PBEsol gives Ga2NAs (P3m1) (remark: without LO-TO splitting) a highest Γ-point phonon frequency of 549 cm⁻¹.
In the lab, CdS (F-43m) shows a highest zone-centre phonon of 246 cm⁻¹ (film, 4.1 nm, 100 K, in situ resonant Raman). PBEsol predicts that wurtzite cadmium sulfide (P6_3mc) (uniaxial [11-20] strain of -1.6%) (remark: without LO-TO splitting) has a highest Γ-point phonon frequency of 298 cm⁻¹.
SevenNet-0 (machine-learned potential) predicts that LiAgH2O2 (Pma2) (remark: doubtful: it relaxed to a cell whose proportions differ from the given one's by over 8%; without LO-TO splitting) has a highest Γ-point phonon frequency of 3824 cm⁻¹.
PET-MAD-S 1.6 (machine-learned potential) gives PdCuSn8 (C222) (remark: without LO-TO splitting) a highest Γ-point phonon frequency of 150 cm⁻¹.
Measurements on unstrained Si (4-layer polytype, P63/mmc) find a highest zone-centre phonon of 516 cm⁻¹ (powder, Raman at room temperature). LDA gives hexagonal diamond Si (P63/mmc) (+1% uniaxial strain along [1-100], other dimensions held) (remark: without LO-TO splitting) a highest Γ-point phonon frequency of 511 cm⁻¹.
r2SCAN predicts that PtGeAs (F-43m) (remark: without LO-TO splitting) has a highest Γ-point phonon frequency of 159 cm⁻¹.
r2SCAN gives hcp Fe (P63/mmc) (remark: without LO-TO splitting) a highest Γ-point phonon frequency of 339 cm⁻¹.
PBE predicts that rock-salt TiN (Fm-3m) (-2.4% uniaxial strain along [111]) (remark: without LO-TO splitting) has a highest Γ-point phonon frequency of 524 cm⁻¹.
optB88-vdW predicts that Li3NbS4 (P-43m) (+1.5% biaxial strain in the (001) plane) (remark: without LO-TO splitting) has a highest Γ-point phonon frequency of 480 cm⁻¹.
PBEsol gives NiHf2 (Fm-3m) (remark: without LO-TO splitting) a highest Γ-point phonon frequency of 185 cm⁻¹.
MACE-MPA-0 (machine-learned potential) gives ordered LuGa0.5Al0.5O3 (C2/m) (remark: without LO-TO splitting) a highest Γ-point phonon frequency of 725 cm⁻¹.
PET-OMat-S (machine-learned potential) gives LaNiAl3 (I4mm) (remark: without LO-TO splitting) a highest Γ-point phonon frequency of 306 cm⁻¹.